Relaxed structures from a DFT study of W on Zr's site in ZrSiO4 (I41/amd)

They can include metastable forms and reference structures, such as a clean host or a free molecule. Learned potentials proposed many of the starting structures, and made any amorphous part.

A periodic cell (O64Si16WZr15, charge +2), relaxed in r2SCAN with forces of up to 0.17 eV/Å left:
96
Lattice="6.6226 -6.6226 5.988 6.6226 6.6226 5.988 -6.6226 -6.6226 5.988" pbc="T T T"
O -1.216 -1.657 2.663
O 1.217 -1.657 2.664
Si 0 -1.657 3.742
Zr 3.31 1.653 3.742
O 3.352 -2.877 4.18
O 3.352 -0.436 4.18
O 0 -2.873 4.82
O 0 -0.441 4.819
Zr 0 -4.971 5.234
Si 3.38 -1.657 5.24
O -4.546 -4.952 5.671
O -2.097 -4.967 5.658
O 2.098 -4.968 5.657
O 4.547 -4.952 5.67
O 4.547 1.637 5.671
O 2.097 1.654 5.657
O 2.182 -1.657 6.334
O 4.687 -1.656 6.289
Si -3.315 -4.964 6.737
Si 3.316 -4.964 6.735
Zr -0.001 -1.654 6.718
W 6.624 -1.658 6.735
Si 3.315 1.65 6.735
Zr 6.624 4.966 6.754
O 0.001 -6.19 7.147
O 6.623 -6.097 7.137
O 6.623 2.783 7.138
O 0.001 -3.741 7.159
O 6.623 -3.594 7.183
O 6.623 0.28 7.184
O -3.311 -6.183 7.814
O 3.311 -6.182 7.814
O -3.328 -3.733 7.802
O 3.328 -3.733 7.801
O 3.328 0.419 7.801
O 3.312 2.868 7.814
Zr -3.308 -8.281 8.232
Zr 3.309 -8.28 8.238
Si 0.001 -4.97 8.221
Si 6.623 -4.9 8.232
Si 6.623 1.587 8.234
Zr 3.269 -1.657 8.262
O 5.459 -1.656 8.531
O 7.787 -1.656 8.532
O -1.213 -8.278 8.699
O 1.213 -8.278 8.698
O -1.213 -1.657 8.652
O 1.213 -1.657 8.651
O -1.212 -4.982 9.307
O 1.214 -4.982 9.307
O 5.402 -4.928 9.291
O 7.844 -4.928 9.292
O 5.4 1.614 9.291
O 7.845 1.614 9.291
Zr 3.316 -4.969 9.732
Si 0 -1.657 9.729
Si 6.623 -1.656 9.699
Zr 3.312 1.658 9.731
Zr 9.933 1.657 9.728
Si 0 -8.279 9.761
O 3.271 -9.501 10.169
O 3.271 -7.057 10.169
O 3.326 -2.868 10.151
O 9.92 -2.868 10.152
O 3.327 -0.445 10.152
O 9.92 -0.445 10.153
O -0.001 -2.869 10.808
O 6.624 -2.87 10.761
O 0 -0.444 10.808
O 6.624 -0.443 10.762
O -0.001 -9.444 10.927
O 0 -7.114 10.928
Zr 0.001 -11.633 11.196
Si 3.244 -8.279 11.227
Zr 6.62 -4.966 11.225
Zr 0.001 -4.924 11.195
Si 3.315 -1.657 11.239
Si 9.931 -1.657 11.24
O 4.526 -4.968 11.646
O 2.075 -4.984 11.659
O 1.937 -8.278 12.277
O 4.441 -8.28 12.322
O 2.085 -1.657 12.299
O 4.535 -1.656 12.312
O 8.711 -1.657 12.313
O 11.161 -1.656 12.301
Si 3.308 -4.972 12.724
Zr 6.621 -1.657 12.723
O 6.623 -6.194 13.147
O 6.624 -3.744 13.136
O 3.294 -6.203 13.789
O 3.311 -3.754 13.803
Zr 3.355 -8.278 14.249
Si 6.623 -4.965 14.208
O 5.411 -4.953 15.296
O 7.834 -4.954 15.295

A periodic cell (O64Si16WZr15, atomic moments summing to 1.9 μB), relaxed in r2SCAN with forces of up to 0.19 eV/Å left:
96
Lattice="6.6226 -6.6226 5.988 6.6226 6.6226 5.988 -6.6226 -6.6226 5.988" pbc="T T T"
O -1.215 -1.656 2.669
O 1.216 -1.656 2.669
Si 0.001 -1.656 3.749
Zr 3.309 1.656 3.741
O 3.325 -2.875 4.17
O 3.325 -0.438 4.17
O 0.001 -2.883 4.809
O 0 -0.43 4.81
Zr 0 -4.977 5.233
Si 3.333 -1.656 5.251
O -4.534 -4.954 5.667
O -2.091 -4.968 5.66
O 2.091 -4.968 5.659
O 4.534 -4.955 5.668
O 4.534 1.643 5.667
O 2.091 1.655 5.66
O 2.101 -1.657 6.31
O 4.543 -1.656 6.343
W 6.629 -1.655 6.577
Si -3.309 -4.965 6.736
Si 3.309 -4.966 6.736
Zr 0.002 -1.658 6.741
Si 3.309 1.653 6.736
Zr 6.622 4.966 6.754
O 6.624 -3.663 7.132
O 6.622 0.35 7.131
O 0.001 -6.191 7.161
O 6.623 -6.133 7.155
O 0 -3.75 7.162
O 6.623 2.821 7.156
O -3.315 -6.19 7.806
O 3.314 -6.191 7.806
O -3.295 -3.753 7.815
O 3.294 -3.753 7.815
O 3.294 0.44 7.815
O 3.315 2.877 7.806
Zr -3.316 -8.278 8.238
Zr 3.317 -8.279 8.234
Si 0 -4.97 8.231
Si 6.623 -4.891 8.215
Zr 3.328 -1.657 8.244
Si 6.623 1.579 8.214
O -1.222 -8.278 8.648
O 1.223 -8.281 8.649
O -1.218 -1.656 8.661
O 1.218 -1.656 8.661
O 5.371 -1.659 8.703
O 7.864 -1.654 8.692
O -1.214 -4.982 9.313
O 1.214 -4.981 9.313
O 5.403 -4.925 9.29
O 7.842 -4.926 9.29
O 5.404 1.613 9.291
O 7.842 1.612 9.29
Si 0 -8.279 9.695
Zr 3.312 -4.966 9.728
Si 0 -1.657 9.732
Si 6.621 -1.657 9.72
Zr 3.315 1.653 9.729
Zr 9.932 1.653 9.73
O 3.301 -9.498 10.156
O 3.301 -7.061 10.157
O 3.287 -2.884 10.169
O 9.954 -2.882 10.167
O 3.289 -0.43 10.169
O 9.955 -0.43 10.167
O -0.003 -9.468 10.816
O 0.003 -7.091 10.816
O 0 -2.874 10.814
O 6.625 -2.873 10.811
O 0 -0.44 10.814
O 6.622 -0.441 10.811
Zr 0 -11.604 11.224
Si 3.296 -8.28 11.238
Zr 0 -4.955 11.225
Zr 6.624 -4.958 11.219
Si 3.301 -1.657 11.231
Si 9.944 -1.656 11.23
O 4.533 -4.968 11.647
O 2.089 -4.981 11.656
O 2.085 -8.281 12.329
O 4.525 -8.279 12.298
O 2.082 -1.656 12.308
O 4.523 -1.658 12.301
O 8.723 -1.656 12.3
O 11.164 -1.657 12.306
Si 3.314 -4.97 12.724
Zr 6.624 -1.656 12.699
O 6.623 -6.186 13.149
O 6.623 -3.745 13.149
O 3.328 -6.184 13.803
O 3.309 -3.746 13.794
Zr 3.295 -8.28 14.231
Si 6.623 -4.966 14.219
O 5.408 -4.955 15.3
O 7.838 -4.954 15.301

A periodic cell (O64Si16WZr15, charge -2), relaxed in r2SCAN with forces of up to 0.28 eV/Å left:
96
Lattice="6.6226 -6.6226 5.988 6.6226 6.6226 5.988 -6.6226 -6.6226 5.988" pbc="T T T"
O -1.228 -1.661 2.676
O 1.229 -1.661 2.678
Si 0 -1.664 3.733
Zr 3.325 1.66 3.734
O 3.321 -2.872 4.172
O 3.357 -0.437 4.163
O 0 -2.889 4.791
O 0 -0.448 4.81
Zr 0 -4.971 5.233
Si 3.359 -1.652 5.254
O -4.52 -4.993 5.648
O 4.521 -4.993 5.647
O 4.516 1.686 5.644
O -2.087 -4.965 5.663
O 2.088 -4.965 5.662
O 2.087 1.654 5.66
O 4.558 -1.651 6.338
O 2.108 -1.642 6.294
Si -3.314 -4.972 6.728
Si 3.315 -4.972 6.727
Zr -0.001 -1.654 6.726
Si 3.31 1.662 6.727
Zr 6.624 4.94 6.724
W 6.623 -1.787 6.927
O 6.623 -3.874 7.12
O 0.001 -3.747 7.111
O 6.624 0.426 7.071
O 6.623 -6.252 7.166
O 0 -6.185 7.199
O 6.623 2.862 7.179
O -3.296 -6.193 7.799
O 3.296 -6.193 7.799
O -3.352 -3.758 7.798
O 3.352 -3.758 7.797
O 3.298 0.458 7.81
O 3.318 2.881 7.799
Zr -3.297 -8.283 8.235
Zr 3.298 -8.282 8.24
Si 6.623 -5.034 8.231
Si 0 -4.928 8.229
Zr 3.332 -1.655 8.212
Si 6.623 1.592 8.194
O -1.218 -8.359 8.646
O 1.219 -8.358 8.646
O -1.221 -1.657 8.652
O 1.22 -1.657 8.651
O 5.381 -1.572 8.698
O 7.865 -1.572 8.698
O 5.403 -5.006 9.306
O 7.844 -5.006 9.306
O -1.249 -4.828 9.254
O 1.249 -4.829 9.254
O 5.408 1.614 9.29
O 7.838 1.614 9.291
Si 0 -8.238 9.742
Zr 3.3 -4.962 9.723
Si 0 -1.644 9.722
Si 6.623 -1.641 9.742
Zr 3.315 1.657 9.724
Zr 9.931 1.658 9.722
O 3.333 -2.869 10.149
O 9.911 -2.869 10.15
O 3.302 -9.496 10.16
O 3.267 -7.058 10.152
O 3.291 -0.425 10.16
O 9.955 -0.425 10.16
O -0.001 -6.82 10.443
O 0 -2.855 10.805
O 6.624 -2.886 10.775
O 0 -0.416 10.78
O 6.623 -0.443 10.836
O -0.001 -9.388 10.892
Zr 0.001 -11.556 11.241
Si 3.264 -8.274 11.24
Zr 0 -4.986 11.214
Zr 6.621 -4.974 11.222
Si 3.313 -1.651 11.221
Si 9.933 -1.651 11.221
O 4.535 -4.968 11.649
O 2.107 -4.937 11.632
O 2.067 -8.276 12.325
O 4.514 -8.264 12.282
O 2.102 -1.665 12.297
O 4.535 -1.651 12.29
O 8.712 -1.651 12.291
O 11.143 -1.665 12.298
Si 3.312 -4.96 12.715
Zr 6.622 -1.658 12.744
O 6.624 -3.755 13.119
O 6.623 -6.178 13.159
O 3.324 -6.165 13.798
O 3.304 -3.741 13.788
Zr 3.291 -8.277 14.2
Si 6.623 -4.948 14.217
O 5.404 -4.918 15.288
O 7.842 -4.917 15.288

A periodic cell (O64Si16WZr15, charge +1, atomic moments summing to 1 μB), relaxed in r2SCAN:
96
Lattice="6.6226 -6.6226 5.988 6.6226 6.6226 5.988 -6.6226 -6.6226 5.988" pbc="T T T"
O -1.217 -1.656 2.664
O 1.217 -1.656 2.663
Si 0 -1.656 3.742
Zr 3.309 1.652 3.741
O 3.324 -2.877 4.172
O 3.324 -0.436 4.172
O 0 -2.873 4.819
O 0 -0.439 4.82
Zr 0 -4.966 5.234
Si 3.353 -1.656 5.241
O -4.533 -4.967 5.665
O -2.09 -4.97 5.661
O 2.09 -4.97 5.661
O 4.534 -4.967 5.666
O 2.09 1.657 5.661
O 4.534 1.655 5.665
O 2.137 -1.656 6.324
O 4.602 -1.657 6.299
Si -3.309 -4.97 6.735
Si 3.31 -4.969 6.736
Zr 0.001 -1.658 6.729
W 6.623 -1.656 6.736
Si 3.31 1.657 6.736
Zr 6.622 4.966 6.742
O 6.623 -6.143 7.148
O 6.623 2.831 7.148
O 0 -6.195 7.151
O 0 -3.747 7.168
O 6.623 -3.677 7.172
O 6.623 0.364 7.172
O -3.309 -6.19 7.81
O 3.309 -6.189 7.81
O -3.312 -3.746 7.806
O 3.312 -3.745 7.806
O 3.311 0.432 7.806
O 3.309 2.877 7.811
Zr -3.312 -8.278 8.24
Zr 3.312 -8.279 8.238
Si 0 -4.977 8.23
Si 6.623 -4.927 8.23
Zr 3.294 -1.656 8.232
Si 6.623 1.614 8.23
O 5.457 -1.657 8.539
O 7.788 -1.657 8.538
O -1.216 -8.28 8.695
O 1.217 -8.279 8.696
O -1.218 -1.656 8.655
O 1.218 -1.656 8.655
O -1.212 -4.996 9.316
O 1.212 -4.996 9.316
O 5.402 -4.955 9.299
O 7.843 -4.955 9.299
O 5.403 1.642 9.3
O 7.843 1.642 9.3
Zr 3.313 -4.971 9.729
Si 0 -1.657 9.73
Si 6.623 -1.656 9.699
Zr 3.315 1.657 9.729
Zr 9.931 1.657 9.731
Si 0 -8.28 9.76
O 3.339 -2.869 10.145
O 9.907 -2.869 10.144
O 3.339 -0.443 10.145
O 9.907 -0.444 10.144
O 3.299 -9.499 10.159
O 3.3 -7.059 10.16
O 0 -2.875 10.805
O 6.622 -2.873 10.764
O 0 -0.438 10.805
O 6.623 -0.44 10.764
O 0 -9.445 10.921
O 0 -7.115 10.922
Zr 0 -11.608 11.229
Si 3.271 -8.279 11.229
Zr 0 -4.951 11.23
Zr 6.624 -4.968 11.22
Si 3.321 -1.656 11.23
Si 9.925 -1.657 11.23
O 4.533 -4.966 11.649
O 2.09 -4.968 11.653
O 2.021 -8.28 12.287
O 4.487 -8.279 12.312
O 2.091 -1.657 12.293
O 4.538 -1.657 12.309
O 8.707 -1.657 12.308
O 11.155 -1.656 12.292
Si 3.313 -4.966 12.724
Zr 6.624 -1.656 12.724
O 6.623 -3.741 13.139
O 6.623 -6.189 13.155
O 3.311 -6.191 13.794
O 3.314 -3.746 13.799
Zr 3.329 -8.28 14.219
Si 6.623 -4.959 14.218
O 5.41 -4.94 15.303
O 7.836 -4.94 15.303

A periodic cell (O64Si16WZr15, atomic moments summing to 1.9 μB), relaxed in r2SCAN with forces of up to 0.24 eV/Å left:
96
Lattice="6.6226 -6.6226 5.988 6.6226 6.6226 5.988 -6.6226 -6.6226 5.988" pbc="T T T"
O -1.219 -1.671 2.674
O 1.232 -1.665 2.674
Si 0.007 -1.674 3.737
Zr 3.329 1.648 3.743
O 3.339 -2.888 4.185
O 3.372 -0.448 4.176
O 0.01 -2.895 4.803
O 0.002 -0.462 4.825
Zr 0.007 -4.981 5.232
Si 3.385 -1.665 5.256
O -4.526 -4.99 5.662
O -2.084 -4.969 5.662
O 2.097 -4.977 5.663
O 4.539 -4.987 5.663
O 2.095 1.637 5.668
O 4.53 1.669 5.654
O 2.144 -1.656 6.316
O 4.609 -1.668 6.341
Si -3.306 -4.977 6.736
Si 3.32 -4.978 6.737
Zr 0.006 -1.671 6.721
Si 3.321 1.65 6.735
Zr 6.629 4.932 6.736
W 6.63 -1.772 6.886
O 0.011 -3.748 7.125
O 6.627 0.357 7.102
O 0.003 -6.195 7.186
O 6.627 -6.219 7.154
O 6.633 -3.803 7.155
O 6.631 2.83 7.175
O -3.29 -6.197 7.81
O 3.308 -6.197 7.813
O -3.339 -3.751 7.801
O 3.347 -3.75 7.8
O 3.317 0.429 7.809
O 3.323 2.867 7.814
Zr -3.294 -8.289 8.244
Zr 3.307 -8.289 8.241
Si 6.63 -5.016 8.241
Si 0.007 -4.945 8.229
Zr 3.307 -1.663 8.236
Si 6.629 1.566 8.201
O -1.211 -1.668 8.649
O 1.224 -1.665 8.649
O 5.436 -1.665 8.644
O 7.823 -1.656 8.643
O -1.21 -8.36 8.659
O 1.223 -8.347 8.661
O 5.408 -4.998 9.31
O 7.85 -5.005 9.311
O -1.234 -4.861 9.269
O 1.247 -4.869 9.271
O 5.415 1.597 9.293
O 7.845 1.592 9.293
Si 0.004 -8.238 9.745
Zr 3.307 -4.974 9.731
Si 0.006 -1.652 9.728
Zr 3.327 1.65 9.729
Zr 9.933 1.65 9.731
Si 6.63 -1.672 9.761
O 3.344 -2.875 10.149
O 9.911 -2.876 10.149
O 3.29 -9.508 10.169
O 3.278 -7.07 10.169
O 3.323 -0.445 10.154
O 9.941 -0.446 10.152
O 0 -6.873 10.553
O 0.008 -2.857 10.814
O 6.634 -2.901 10.803
O 6.626 -0.455 10.821
O 0.006 -0.425 10.792
O 0.005 -9.37 10.934
Zr 0.006 -11.587 11.229
Si 3.252 -8.288 11.243
Zr 0.007 -4.97 11.209
Zr 6.631 -4.99 11.231
Si 3.322 -1.663 11.231
Si 9.937 -1.662 11.231
O 2.106 -4.957 11.643
O 4.543 -4.974 11.658
O 2.028 -8.288 12.327
O 4.492 -8.29 12.305
O 2.101 -1.667 12.301
O 4.542 -1.666 12.304
O 8.717 -1.659 12.303
O 11.159 -1.668 12.3
Si 3.316 -4.973 12.724
Zr 6.631 -1.673 12.752
O 6.635 -3.77 13.132
O 6.626 -6.205 13.166
O 3.325 -6.196 13.794
O 3.308 -3.758 13.804
Zr 3.329 -8.288 14.223
Si 6.63 -4.969 14.223
O 5.415 -4.935 15.303
O 7.844 -4.939 15.304

A periodic cell (O64Si16WZr15, charge -2), relaxed in r2SCAN with forces of up to 0.29 eV/Å left:
96
Lattice="6.6226 -6.6226 5.988 6.6226 6.6226 5.988 -6.6226 -6.6226 5.988" pbc="T T T"
O -1.216 -1.671 2.689
O 1.235 -1.668 2.691
Si 0.009 -1.67 3.752
Zr 3.33 1.66 3.756
O 3.328 -2.893 4.173
O 3.329 -0.445 4.175
O 0.01 -2.897 4.81
O 0.009 -0.445 4.809
Zr 0.01 -5.005 5.247
Si 3.33 -1.671 5.245
O -4.506 -4.994 5.675
O -2.075 -4.973 5.684
O 2.093 -4.971 5.684
O 4.524 -4.998 5.675
O 2.094 1.631 5.682
O 4.525 1.661 5.677
W 6.632 -1.669 6.108
O 2.108 -1.671 6.308
O 4.562 -1.671 6.305
Zr 0.007 -1.664 6.743
Si -3.299 -4.975 6.751
Si 3.317 -4.975 6.751
Si 3.316 1.636 6.751
Zr 6.632 4.958 6.78
O 0.007 -3.746 7.133
O 6.632 -3.695 7.124
O 6.631 0.358 7.121
O 0.011 -6.183 7.211
O 6.632 -6.178 7.226
O 6.635 2.842 7.225
O -3.292 -6.193 7.827
O 3.306 -6.194 7.826
O -3.322 -3.754 7.816
O 3.343 -3.754 7.815
O 3.343 0.413 7.813
O 3.306 2.854 7.827
Si 0.01 -4.931 8.247
Si 6.631 -4.88 8.227
Si 6.631 1.543 8.226
Zr -3.275 -8.293 8.253
Zr 3.294 -8.293 8.259
Zr 3.399 -1.671 8.264
O -1.203 -8.286 8.689
O 1.221 -8.294 8.689
O -1.214 -1.67 8.665
O 1.232 -1.67 8.664
O 5.31 -1.671 8.877
O 7.953 -1.67 8.879
O 5.412 -4.922 9.317
O 7.852 -4.919 9.316
O -1.235 -4.848 9.277
O 1.254 -4.843 9.276
O 5.41 1.584 9.313
O 7.852 1.581 9.314
Zr 3.313 -4.963 9.745
Si 0.009 -1.667 9.731
Zr 3.311 1.625 9.744
Zr 9.952 1.623 9.743
Si 0.01 -8.292 9.839
Si 6.631 -1.67 9.77
O 3.314 -9.517 10.163
O 3.312 -7.067 10.163
O 3.272 -2.898 10.205
O 9.991 -2.899 10.205
O 3.272 -0.44 10.205
O 9.99 -0.441 10.206
O -0.004 -9.825 10.578
O 0.013 -6.759 10.578
O 0.009 -2.858 10.836
O 0.009 -0.478 10.838
O 6.632 -2.888 10.88
O 6.632 -0.452 10.88
Si 3.31 -8.293 11.233
Zr 6.629 -4.962 11.241
Zr 0.009 -11.665 11.258
Zr 0.011 -4.918 11.256
Si 3.308 -1.669 11.257
Si 9.956 -1.67 11.257
O 2.118 -4.965 11.663
O 4.547 -4.991 11.672
O 2.079 -8.294 12.295
O 4.531 -8.293 12.296
O 2.097 -1.669 12.341
O 4.531 -1.668 12.328
O 8.733 -1.67 12.329
O 11.165 -1.671 12.343
Si 3.325 -4.986 12.74
Zr 6.63 -1.668 12.783
O 6.635 -6.213 13.122
O 6.631 -3.775 13.201
O 3.296 -6.209 13.803
O 3.332 -3.767 13.814
Si 6.632 -5.029 14.236
Zr 3.242 -8.291 14.252
O 5.387 -5.117 15.264
O 7.876 -5.111 15.266

A periodic cell (O64Si16WZr15, charge -1, atomic moments summing to 1 μB), relaxed in r2SCAN with forces of up to 0.19 eV/Å left:
96
Lattice="6.6226 -6.6226 5.988 6.6226 6.6226 5.988 -6.6226 -6.6226 5.988" pbc="T T T"
O -1.218 -1.671 2.679
O 1.232 -1.669 2.679
Si 0.007 -1.675 3.74
Zr 3.331 1.65 3.742
O 3.335 -2.884 4.187
O 3.364 -0.447 4.178
O 0.007 -2.896 4.803
O 0.005 -0.461 4.824
Zr 0.007 -4.978 5.229
Si 3.376 -1.663 5.264
O 4.524 1.674 5.65
O -4.52 -4.998 5.657
O -2.081 -4.976 5.665
O 2.094 -4.978 5.666
O 4.534 -4.997 5.657
O 2.091 1.645 5.67
O 2.119 -1.656 6.303
O 4.584 -1.662 6.349
Si -3.307 -4.982 6.735
Si 3.321 -4.982 6.735
Zr 0.007 -1.668 6.728
Si 3.319 1.652 6.734
Zr 6.629 4.924 6.731
W 6.631 -1.811 6.938
O 6.627 -3.875 7.128
O 0.008 -3.746 7.119
O 6.627 0.399 7.085
O 6.629 -6.262 7.164
O 0.006 -6.191 7.188
O 6.631 2.853 7.181
O -3.293 -6.202 7.808
O 3.307 -6.202 7.808
O -3.339 -3.765 7.804
O 3.352 -3.765 7.804
O 3.311 0.443 7.814
O 3.322 2.871 7.81
Zr -3.293 -8.291 8.249
Zr 3.306 -8.291 8.247
Si 6.629 -5.048 8.237
Si 0.007 -4.939 8.226
Zr 3.326 -1.664 8.23
Si 6.629 1.581 8.196
O -1.205 -1.667 8.648
O 1.221 -1.666 8.648
O -1.207 -8.357 8.651
O 1.221 -8.353 8.651
O 5.4 -1.621 8.694
O 7.865 -1.618 8.696
O 5.411 -5.015 9.311
O 7.847 -5.016 9.31
O -1.237 -4.852 9.258
O 1.25 -4.854 9.259
O 5.417 1.607 9.294
O 7.843 1.606 9.293
Zr 3.305 -4.973 9.729
Si 0.008 -1.656 9.727
Zr 3.324 1.648 9.728
Zr 9.934 1.648 9.729
Si 0.007 -8.245 9.75
Si 6.631 -1.664 9.756
O 3.299 -9.506 10.175
O 3.273 -7.07 10.167
O 3.335 -2.88 10.161
O 9.923 -2.88 10.161
O 3.306 -0.439 10.168
O 9.955 -0.438 10.168
O 0.005 -6.844 10.485
O 0.008 -2.862 10.814
O 6.631 -2.898 10.8
O 6.629 -0.452 10.829
O 0.007 -0.429 10.79
O 0.007 -9.408 10.895
Zr 0.006 -11.579 11.229
Zr 0.006 -4.998 11.213
Zr 6.63 -4.989 11.229
Si 3.318 -1.662 11.233
Si 9.942 -1.662 11.234
Si 3.259 -8.286 11.253
O 2.112 -4.951 11.638
O 4.545 -4.976 11.657
O 2.049 -8.284 12.338
O 4.515 -8.28 12.292
O 2.1 -1.671 12.305
O 4.542 -1.663 12.3
O 8.716 -1.661 12.3
O 11.16 -1.672 12.304
Si 3.317 -4.97 12.722
Zr 6.63 -1.669 12.751
O 6.63 -3.766 13.128
O 6.628 -6.199 13.163
O 3.328 -6.179 13.802
O 3.312 -3.752 13.798
Zr 3.312 -8.286 14.22
Si 6.629 -4.965 14.22
O 5.413 -4.938 15.293
O 7.846 -4.94 15.293
